cristobalite-type GeO$_2$ (P4$_1$2$_1$2) by revTPSS -> calculated band gap 3.77 eV; vs measured: GeO2 (rutile, P42/mnm): band gap = 4.68 eV (10 K, optical absorption)
ScGe2BiSe5 (P3m1) by rVV10 -> volume 26.4 Å³/atom